First-principles data

Formula & Space group & System & Method & Remark & Atomic volume [A^3/atom] & lab value \\
\hline
MoS₈SnW₂ & P6̄m2 & - & GFN1-xTB (tight binding) & doubtful: it relaxed to a cell whose proportions differ from the given one's by over 8% & 17 & - \\
3C-Ag & - & - & DFT (LDA) & - & 16 & volume = 17.05 Å³/atom (293 K, diffraction) \\
Cd₃PbTe₄ & R3m & - & optB88-vdW & - & 39 & - \\
GeNi₃PtSi₃ & Pm & under 9 GPa & DFT-PBEsol & - & 12 & - \\
Al₆Cu₆Lu & Immm & biaxially strained by +0.8% in the (001) plane & DFT-PBE & - & 15 & - \\
As₅Nb₃Ta₂ & C2/m & under 9 GPa & PET-MAD-S 1.6 (machine-learned potential) & - & 18 & - \\
O3-CrNaO₂ & R3̄m & - & MACE-MPA-0+D3(BJ) (machine-learned potential) & not the ground state & 11 & - \\
tetragonal CsI₃Pb & - & biaxially strained by +2% in the (001) plane & PET-MAD-S 1.6+D3(BJ) (machine-learned potential) & - & 50 & unstrained CsI3Pb (Pnma): volume = 44.39 Å³/atom (293 K, diffraction) \\
Au₃SiSn₃ & Cm & - & DFT-PBEsol & - & 22 & - \\
GeSi₄Sn & P3m1 & uniaxial strain ∥ [11̄00]: -1.5% & DFT-PBE & - & 23 & - \\
BiNa₆Sb & P6̄m2 & - & PET-MAD-S 1.6 (machine-learned potential) & - & 30 & - \\
BiScO3 & R3c & - & DFT-PBE & - & 14 & BiScO3 (C2): volume = 13.73 Å³/atom (diffraction) \\
B₆La & Pm3̄m & under 10 GPa & DFT-PBE & - & 10 & B6La (Pm-3m) at ambient pressure: volume = 10.26 Å³/atom (diffraction) \\
GeHfRh & P6̄2m & under 4 GPa & DFT-PBEsol & - & 16 & - \\
Cl₂Cu & P2₁/c & - & GFN1-xTB (tight binding) & doubtful: it relaxed to a cell whose proportions differ from the given one's by over 8% & 20 & Cl2Cu (C2/m): volume = 21.92 Å³/atom (diffraction) \\
Ga₂Ta₃ & P4/mbm & biaxially strained by -2% in the (110) plane & DFT-PBE & - & 16 & - \\